Crystal & Space group & Case & experimental value & Method & Remark & Result \\
\hline
ordered Cd$_{0.75}$Zn$_{0.25}$Pt & I4/mmm, #139 & - & - & DFT-HSE06 & without LO-TO splitting & maximum zone-center phonon frequency (no LO-TO splitting) 187 1/cm \\
InPd$_2$Cu & Fm$\bar{3}$m, #225 & - & - & r²SCAN+D3(BJ)-ATM & - & cell volume per atom 15.1 Å3/atom \\
8H-SiC & P63mc & -1.5% uniaxial strain along [0001] & unstrained SiC (8-layer polytype, P63mc): volume 10.34 Å³/atom (diffraction) & Vashishta (force field) & - & cell volume per atom 10.2 Å3/atom \\
TlCs$_4$I$_5$ & I4, #79 & - & - & DFT-r2SCAN & - & mean electronic dielectric constant ε$_∞$ 2.941; long-wavelength refractive index n$_∞$ averaged over polarisation directions 1.715; Δn (n$_e$ − n$_o$) -0.009 \\
PbPdHf & F$\bar{4}$3m, #216 & - & - & DFT-PBEsol & doubtful & mean electronic dielectric constant ε$_∞$ 21.92; mean κ$_{lat}$ (T = 300 K) 9.830 W/mK; average κ$_L$ at 300 K (isotopically pure) 9.893 W/mK; long-wavelength refractive index n$_∞$ averaged over polarisation directions 4.681 \\
ordered ZrAs$_{0.5}$P$_{0.5}$ & R3m, #160 & - & - & DFT-PBEsol & - & mass density 6.341 g cm⁻³; avg. NN distance r$_{NN}$ 2.615 Å; cell parameter a 3.683 Å; Zr-site bond length averaged over the 6 nearest neighbours 2.669 Å \\
SnGeTe3 & P-31m & - & - & optB86b-vdW & - & electronic density of states near the Fermi level (within about 0.4 eV) 0.356 states/eV per atom \\
Hg$_2$CdS$_3$ & Cmc2$_1$, #36 & - & - & r²SCAN+D4 & - & theoretical band gap E$_g$ 0.45 eV \\
AlIr & P3m1, #156 & - & - & DFT-r2SCAN & - & ρ(300 K) 20.4 μΩ cm \\
PbMgSe$_2$ & P$\bar{3}$m1, #164 & - & - & DFT-PBEsol & - & conduction-band effective mass 0.26 m_e \\
Zn$_3$Cd$_2$MgO$_6$ & R3, #146 & - & - & DFT-r2SCAN & - & direction-averaged hole mass m$_h$ (harmonic mean) 0.623 m_e \\
ordered GaSb$_{0.5}$As$_{0.5}$ & R3m, #160 & (2,2) superlattice & - & DFT-PBEsol & - & cell volume per atom 25.6 Å3/atom \\